Formula; Symmetry; System; Method; Result; expt.
δ-tungsten mononitride; No. 187; -; DFT (PBEsol); "lattice parameter along the a axis 2.847 Å; cell length c 2.878 Å; density ρ 16.26 g/cm^3; mean nearest-neighbour (NN) spacing 2.185 Å; shortest interatomic distance involving W 2.185 Å"; a = 2.893, c = 2.826 Å (simple hexagonal, 298 K), density 15940 kg/m³ (hexagonal)
ZnCdW2O8; P2; -; r2SCAN meta-GGA; "lattice parameter along the a axis 4.855 Å; b lattice parameter 5.854 Å; cell length c 5.016 Å; density ρ 7.846 g/cm^3; mean nearest-neighbour (NN) spacing 1.893 Å; conventional-cell β 90.98 degrees"; -
anatase titanium dioxide; No. 141; -1% [001] uniaxial strain; DFT-LDA; "lattice parameter along the a axis 3.758 Å; cell length c 9.372 Å; density ρ 4.009 g/cm^3; mean nearest-neighbour (NN) spacing 1.917 Å; shortest bond length from Ti to its first coordination sphere 1.917 Å; largest Ti–ligand distance in the first coordination shell 1.963 Å"; unstrained TiO2 (anatase, I41/amd): a = 3.784, c = 9.515 Å, density 3.9 g/cm³
orthorhombic vanadium tungsten molybdenum sulfide (V2WMoS8); No. 25; -; PBE+D3(BJ); "lattice parameter along the a axis 3.143 Å; b lattice parameter 11.79 Å; cell length c 5.456 Å; density ρ 5.240 g/cm^3; mean nearest-neighbour (NN) spacing 2.353 Å; shortest bond length from V to its first coordination sphere 2.338 Å"; -